Calculated properties

formula & space group & theory & formation energy from the elements [eV per atom] & lab value \\
\hline
K$_2$NaInF$_6$ & Fm$\bar{3}$m & r2SCAN & -3.0 & - \\
KNi$_3$CrO$_8$ & Cm & r2SCAN & -1.4 & - \\
LiYTe$_2$ & Fd$\bar{3}$m & r2SCAN & -1.5 & - \\
Pb$_3$IF$_5$ & Cm & PBE & -2.1 & - \\
CsCrBr$_2$Cl & C222$_1$ & r2SCAN+rVV10 & -1.6 & - \\
Lu3Hf4Nb3O20 & P-1 & r2SCANh & -3.6 & - \\
WMo$_3$Si$_8$ & P4/mmm & r2SCAN & -0.4 & - \\
CoGeO$_3$ (cobalt metagermanate) & Fdd2 & r2SCAN+U & -1.5 & - \\
Rb2IrCl6 & Fm-3m & r2SCAN+rVV10 & -1.5 & formation enthalpy -290.9 kcal/mol (298 K) \\
YNiAl4Ge2 & R-3m & PBE & -0.5 & - \\
BeNi$_2$F$_9$ & P1 & r2SCAN+U & -2.0 & - \\
rhombohedral barium titanate & R3m & r2SCANh & -3.4 & BaTiO3 (P4mm): formation enthalpy -1660 kJ/mol (298 K, Barin's thermochemical tables) \\
Cs4Sb2Br3Cl9 & Cmm2 & HSEsol & -1.4 & - \\
Fe$_7$Co$_9$ & Pm$\bar{3}$m & r2SCAN & -0.2 & - \\
Rb2TaSbO6 & C2/m & PBEsol & -2.1 & - \\
Y2Ir3Si5 & Ibam & PBEsol & -1.0 & - \\
CaBeNF & I2$_1$2$_1$2$_1$ & r2SCANh & -2.0 & - \\
Sc2MgGeSi & Cmmm & PBE & -0.7 & - \\
NO$_3$Br (bromine nitrate) & P2$_1$ & r2SCAN+D4 & -0.1 & - \\
Co2Pt & Cmcm & r2SCAN & -0.1 & - \\
Hg$_4$S$_3$ & C2 & HSE06+D3 & -0.2 & - \\
LiCrSnO$_4$ & Imma & r2SCAN+U & -2.2 & - \\
HfNiPdZn & P4/nmm & r2SCAN & -0.5 & - \\
K$_5$NaS$_3$ & I$\bar{4}$m2 & HSEsol & -1.1 & - \\
Sr$_2$FeTaO$_6$ & I4/m & PBE & -2.6 & - \\
Sr$_2$TiGeN$_4$ & P4mm & HSE06 & -0.9 & - \\
Li$_2$MgBeH$_6$ & P2$_1$/m & r2SCAN & -0.3 & - \\
Ge(PO$_4$)(OH) & Cc & r2SCAN+D4 & -2.0 & - \\
SrSiTeO$_6$ & P312 & r2SCAN & -2.3 & - \\
Hf$_2$Zr$_2$In & Cmmm & r2SCAN & -0.2 & - \\
NaNbO3 & Cmcm & PBE & -2.4 & NaNbO3 (Pbcm): formation enthalpy -1315.9 kJ/mol (298 K) \\
Tl$_5$Cu$_3$Br$_9$ & Cm & r2SCAN+rVV10 & -0.7 & - \\